Simulation summary

4H-SiC (P63mc), -0.5% biaxial strain in the (0001) plane
functional: GW (G₀W₀@PBE)
calculated smallest direct gap: 4.275 eV
expt.: unstrained SiC (3C, F-43m): smallest direct gap 6.0 eV (298 K)

Ta₂W (Fmmm)
functional: GGA-PBEsol
remark: without LO-TO splitting
highest zone-center phonon frequency: 168 cm-1

Cs₄F₅K (C2/m)
functional: GGA-PBEsol
formation energy: -2.95 eV/atom

aurous iodide (P6₃mc)
functional: GGA-PBE
remark: without LO-TO splitting
highest zone-center phonon frequency: 117 cm-1

CrMnO3 (R-3)
functional: RPBE
remark: doubtful: it includes the strain energy of another functional's geometry
formation energy: -1.73 eV/atom

Ba₆GeO₁₀Si (I-42m)
functional: r²SCAN
volume: 17.0 Å³/atom

In₃Sn (Cmmm), under biaxial strain of -0.75% in the (010) plane
functional: r²SCAN
remark: doubtful
energy relative to the unstrained cell: 0.866 meV/atom

MnNi₃ (P4/mmm), -0.8% [001] uniaxial strain
functional: MEAM (force field)
energy relative to the unstrained cell: 0.287 meV/atom
uniaxial stress, positive in tension: -1.009 GPa

InPb₂ (I4/mmm)
functional: GGA-PBE
density of states within about 0.2 eV of the Fermi level: 0.537 states/eV per atom
mean Fermi velocity: 11.93 10⁵ m/s

Zr2SiGe (Pmn21), -2% biaxial strain in the (001) plane
functional: LDA
density of states within about 0.2 eV of the Fermi level: 0.255 states/eV per atom
energy relative to the unstrained cell: 14.52 meV/atom
mean in-plane stress, positive in tension: -6.929 GPa

Au₆BSi₂ (P-62m)
functional: SevenNet-0 (machine-learned potential)
remark: without LO-TO splitting
highest zone-center phonon frequency: 425 cm-1

N₃NbTi₂ (P-3m1)
functional: PET-OMat-S (machine-learned potential)
bulk modulus: 271 GPa

4H-cadmium diiodide
functional: PBE+D4
mean electronic relative permittivity: 5.431
long-wavelength refractive index (mean over directions): 2.330
birefringence (extraordinary less ordinary index): -0.163
expt.: CdI2 (phase not stated): electronic permittivity 4.3 (along c, infrared reflectivity), refractive index 2.7 (at 600 nm), size of the birefringence 0.2 (single crystal, at 650 nm, approximate, uniaxial negative)

CdHgSeTe (Pmm2)
functional: GGA-PBE
volume: 33.4 Å³/atom

Sr2InTaO6 (Fm-3m)
functional: SevenNet-0+D3(BJ) (machine-learned potential)
volume: 13.8 Å³/atom
expt.: volume 13.84 Å³/atom (diffraction)

HfN₂W (P-6m2), under biaxial strain of -1.2% in the (0001) plane
functional: r²SCAN
volume: 10.6 Å³/atom

ClKO₃ phase II
functional: LDA
volume: 14.3 Å³/atom
expt.: ClKO3 (P21/m): volume 17.05 Å³/atom (diffraction)

rock-salt SrTe (Fm-3m)
functional: r²SCAN
remark: without LO-TO splitting
highest zone-center phonon frequency: 117 cm-1

CrMgO₄V (C2/c)
functional: PBE+U
lattice constant a: 8.512 Å
lattice constant b: 8.519 Å
lattice constant c: 6.017 Å
β of the conventional cell: 134.9 °

ideal β-cristobalite silicon(IV) oxide, under biaxial strain of +1% in the (110) plane
functional: PW91
volume: 17.8 Å³/atom
expt.: unstrained SiO2 (Fd-3m): volume 15.04 Å³/atom (diffraction)

GeSiTiZr (Pm), +0.8% [010] uniaxial strain
functional: GGA-PBEsol
lattice constant a: 5.192 Å
lattice constant b: 3.754 Å
lattice constant c: 13.56 Å
density: 6.027 g/cm³
mean distance to the nearest neighbour: 2.566 Å
shortest distance from Ti to its first shell of neighbours: 2.573 Å

hafnium germanate (Pmn2₁)
functional: GGA-PBEsol
hole mass (harmonic mean over directions): 3.229 m_e

NbRu₂Si₂Zr (Pm), under 8 GPa
functional: PET-OMAD-S (machine-learned potential)
volume: 14.5 Å³/atom

MoSeTe (P63mc), +1.6% biaxial strain in the (0001) plane
functional: PET-OMat-S+D3(BJ) (machine-learned potential)
remark: without LO-TO splitting
highest zone-center phonon frequency: 320 cm-1

dicobalt silicate (Fd-3m), under biaxial strain of -0.5% in the (001) plane
functional: PET-OMat-S (machine-learned potential)
volume: 9.8 Å³/atom
expt.: unstrained Co2SiO4 (Pnma): volume 10.62 Å³/atom (diffraction)

CrMoO₆ (P4/mmm)
functional: LAK
remark: doubtful: it includes the strain energy of another functional's geometry
formation energy: -1.56 eV/atom

MgZnO2 (P-4m2), +2% biaxial strain in the (001) plane
functional: GGA-PBE
remark: without LO-TO splitting
highest zone-center phonon frequency: 515 cm-1

YScNi2Ga10 (Pmmm), +1.5% shear strain between [100] and [001]
functional: LDA
mean distance to the nearest neighbour: 2.532 Å
shortest distance from Sc to its first shell of neighbours: 2.836 Å
longest distance from Sc to its first shell of neighbours: 2.887 Å

AlGa₄In₂N₇ (Imm2)
functional: GGA-PBE
mean electron effective mass: 0.13 m_e

Ga₄N₃P (P-43m)
functional: MACE-MPA-0 (machine-learned potential)
formation energy: -0.27 eV/atom

CoFe₂MnPd₈ (Pmm2)
functional: GGA-PBE
net magnetic moment: 1.23 μB/atom

Cd4SnSiO8 (P2/m)
functional: GGA-PBEsol
volume: 11.8 Å³/atom